Simulation summary

## CsMnFeS3 (C2221)
r2SCAN+rVV10 results
V/N: 24.0 Å^3/atom

## Rb2MgSiS4 (I-42m)
r2SCAN+rVV10 results
V/N: 24.9 Å^3/atom

## PdRbF₃ (R3̄m)
hybrid DFT (HSE06) results
calculated energy gap: 3.81 eV

## InAu₂Y₂ (P4/mbm)
DFT (r2SCAN) results
magnetic moment per atom: 0.00 Bohr magnetons per atom

## Ac₃SbSe₃ (R3c)
r2SCAN+rVV10 results
formation energy from the elements: -2.13 eV/atom

## MnPO4 (C2/c), double counting: following, kelvin: 600
PBEsol+DMFT at 600 K, paramagnetic results
PM-phase electronic gap within DMFT: 2.5 eV
largest screened local moment along one axis from paramagnetic DMFT: 3.9 μB
maximum root-mean-square z component of the instantaneous local moment in DMFT: 3.99 μB

## Cs4PdHgSb2 (C2/m)
hybrid DFT (HSE06) results
calculated smallest direct gap: 1.55 eV

## PbCsBr₃ (P1̄)
r2SCAN+rVV10 results
magnetic moment per atom: 0.00 Bohr magnetons per atom

## AuK₃Ge₄ (Pmmn)
DFT (r2SCAN) results
formation energy from the elements: -0.32 eV/atom

## FeLi₃O₄ (P2/c)
r2SCAN+U results
largest atom-resolved magnetic moment: 2.56 μB
magnetisation μ0M: 0.00 T
FM stabilisation energy against the most favourable competing order: -22 meV per magnetic atom

## Y6NiTe2 (P-62m)
DFT-PBE results
largest atom-resolved magnetic moment: 0.08 μB
magnetisation μ0M: 0.05 T
magnitude of the spin polarization at the Fermi level: 17 %
FM stabilisation energy against the most favourable competing order: 2 meV per magnetic atom

## AgYF4 (I4/mcm)
DFT (r2SCAN) results
crystallographic density Dx: 5.24 g/cm^3
cohesive energy: 5.10 eV/atom

## AlU₃O₁₂H₆ (R3̄)
r2SCAN+U results
largest atom-resolved magnetic moment: 0.87 μB
magnetisation μ0M: 0.00 T
FM stabilisation energy against the most favourable competing order: -8 meV per magnetic atom

## ThRu2 (Fd-3m)
DFT (r2SCAN) results
V/N: 18.6 Å^3/atom
lab value: volume 18.67 Å³/atom (diffraction)

## rutile-type FeO₂
r2SCAN+U results
V/N: 10.1 Å^3/atom
lab value: FeO2 (P1): volume 14.21 Å³/atom (diffraction)

## MoHgLiO₄ (P1̄)
DFT (r2SCAN) results
V/N: 16.0 Å^3/atom

## Cr₅Li₁₃O₁₈ (P1̄)
r2SCAN+U+rVV10 results
crystallographic density Dx: 3.60 g/cm^3
energy above the convex hull of competing phases: 38 meV atom⁻¹

## KC₄N₃ (P6̄m2)
DFT (r2SCAN) results
magnetic moment per atom: 0.00 Bohr magnetons per atom

## VIrO₄ (I4₁md)
hybrid DFT (HSE06) results
calculated energy gap: 0.65 eV

## AuAgMn (Pnma)
DFT (r2SCAN) results
calculated energy gap: 0.00 eV

## CuNi₆MnH (F4̄3m)
DFT (r2SCAN) results
formation energy from the elements: -0.05 eV/atom

## CuI (P3m1)
HSE06+D3 results
calculated energy gap: 2.97 eV
lab value: CuI (cubic (Td)): band gap 3.12 eV (single crystal, direct)

## La₃I₇ (P3̄)
r2SCAN+rVV10 results
magnetic moment per atom: 0.00 Bohr magnetons per atom

## NiGdSi (Pnma)
DFT (r2SCAN) results
G-modulus: 59 GPa
Young's modulus E: 149 GPa